Simulation summary

Within DFT-r2SCAN, BaCa<sub>2</sub>Cl<sub>6</sub> [P-31m] is found to have a V/N of 31.7 Å³/atom.
Within DFT-r2SCAN, the (111) surface plane of V<sub>3</sub>Ga<sub>2</sub>N [P4<sub>1</sub>32] is found to have a surface energy σ of 1.97 J/m^2.
Zr<sub>2</sub>MnFe<sub>3</sub> [R-3m] was studied in DFT-r2SCAN, where its shear modulus G equals 82 GPa and its tensile modulus equals 205 GPa.
Within DFT-r2SCAN, BaRh<sub>2</sub>Cu [R-3m] is found to have a crystallographic density D<sub>x</sub> of 9.00 g/cm3, an energy above the convex hull of competing phases of 36 meV/atom, an energy of cohesion of 4.31 eV/atom and a density of states at the Fermi energy of 0.45 per eV per atom.
Within DFT-r2SCAN, tetragonal CsN<sub>3</sub> [I4/mcm] is found to have a V/N of 21.8 Å³/atom.
Experiment gives Be3N2 (Ia-3) a volume of 6.75 Å³/atom (diffraction). Be3N2 [Ia-3] was studied in DFT-r2SCAN, where its V/N equals 6.7 Å³/atom.
In the lab, Ti5Si3 (P63/mcm) shows a density of 4.32 g/cm³ (hexagonal, theoretical density). Within DFT-r2SCAN, Ti<sub>5</sub>Si<sub>3</sub> [P6<sub>3</sub>/mcm] is found to have a crystallographic density D<sub>x</sub> of 4.38 g/cm3, an energy above the convex hull of competing phases of -38 meV/atom, an energy of cohesion of 5.47 eV/atom and a density of states at the Fermi energy of 0.49 per eV per atom.
Within DFT-r2SCAN, Bi<sub>2</sub>MgSnO<sub>6</sub> [R3] is found to have a shear modulus G of 44 GPa and a tensile modulus of 114 GPa.
Within DFT-r2SCAN, SrZn<sub>2</sub>N<sub>2</sub> [P-3m1] is found to have an E<sub>f</sub> of -0.43 eV/atom.
(ClOF<sub>2</sub>)(PF<sub>6</sub>) [Pna2<sub>1</sub>] was studied in r2SCAN+rVV10, where its B<sub>0</sub> equals 18 GPa.
Rb3SbSe3 [P213] was studied in DFT-r2SCAN, where its shear modulus G equals 7 GPa and its tensile modulus equals 17 GPa.
Ag<sub>2</sub>Nb<sub>3</sub>TeS<sub>6</sub> [Amm2] was studied in DFT-r2SCAN, where its net magnetization equals 0.00 μB per atom.